Simulation summary

ScBN2 (Cm) by rev-vdW-DF2 → cell volume per atom 10 Å^3/atom
Hg6S5Te (P3m1) by PET-OMat-S (machine-learned potential) → cell volume per atom 28 Å^3/atom
δ-tungsten mononitride (P-6m2) by DFT-PBE → cell volume per atom 10 Å^3/atom [observed: volume 10.23 Å³/atom (diffraction)]
alpha-cesium chloride by PET-OMat-S (machine-learned potential) → cell volume per atom 37 Å^3/atom [observed: volume 35.04 Å³/atom (diffraction)]